First-principles data

Crystal, Symmetry, Case, Functional, Remark, Mean atomic volume [Å³/atom], experiment
Pb3MgSe4, "R-3m, No. 166", -, PBEsol, -, 26.4, -
CdI2-type HfS2, -, +3% uniaxial strain along [1-100], rev-vdW-DF2, -, 22.5, -
Sr2HfSnO6, C2/m, -, LDA, -, 13.0, -
K3RbCl4F4, Amm2, -, MS0, -, 23.0, -
Si3GeSn2, I-4m2, +1% biaxial strain in the (001) plane, GFN1-xTB (tight binding), -, 25.9, -
TiRu3, "Pm-3m, No. 221", -, r2SCAN-L, -, 14.2, -
VZr2Se3S3, "P1, No. 1", -, HSE06+D3(BJ), -, 21.2, -
ZrAuCu4, F-43m, -, AM05, -, 13.6, -
Ba2SrCa3As6, "R32, No. 155", -, LDA, -, 28.5, -
MgPbHg2S4, I-42m, -, PBEsol, -, 26.6, -
Mg2Al, "P63/mmc, No. 194", -, TM, -, 19.7, -
ordered In0.5Ga0.5P0.5Sb0.5, "Pmm2, No. 25", -, PET-OMat-S (machine-learned potential), -, 28.1, -
ordered Sn0.5Si3.5Ge3C, "Imm2, No. 44", -, PBEsol, -, 18.8, -
C40 NbSi2, "P6422, No. 181", -, r2SCAN, -, 14.6, volume 14.60 Å³/atom (diffraction)
Cs4ZnAs2, "R-3m, No. 166", -, MACE-MPA-0+D3(BJ) (machine-learned potential), -, 44.3, -
LiLaSTe, "P3m1, No. 156", -, LDA+SOC, -, 27.6, -
CdGeN2, "I-4m2, No. 119", -, HISS, -, 20.2, -
SrNb2Cu2, "I4/mmm, No. 139", -, LDA, -, 18.7, -
Sn3Se2I2, "C2/m, No. 12", -, OFR2, -, 33.7, -
WOI4, "I4/m, No. 87", -, vdW-DF2, -, 35.3, -
HfAuNiZn, "F-43m, No. 216", -, PBEsol, -, 15.4, -
Li2InAlSeS3, P1, -1.6% biaxial strain in the (001) plane, BEEF-vdW, -, 22.2, -
Cu2In, C2/c, -, PET-OMat-S (machine-learned potential), -, 15.2, -
ReSSe, "C2/m, No. 12", -, rVV10, -, 19.2, -
PtSeTe, "C2/m, No. 12", -, LDA, -, 22.0, -
BaAg3Pb, "Fmm2, No. 42", -, SevenNet-0 (machine-learned potential), doubtful: it relaxed to a cell whose proportions differ from the given one's by over 8%, 27.8, -
ordered Sr0.5Ca0.5PdSi, "P4mm, No. 99", -, PBEsol, -, 21.1, -
TaPd2Ni, "P4/mmm, No. 123", -, r2SCAN, -, 14.3, -
SrLa2HfO6, "R-3, No. 148", -, PBEsol, -, 15.6, -
hcp Ni, -, -, ADP (force field), -, 10.9, Ni (Fm-3m): volume 10.94 Å³/atom (diffraction)
TiSn2O6, "P-31m, No. 162", -, rigid-ion Morse (force field), -, 11.3, -
Ba2TiSnO6, Fm-3m, -, r2SCAN, -, 13.4, -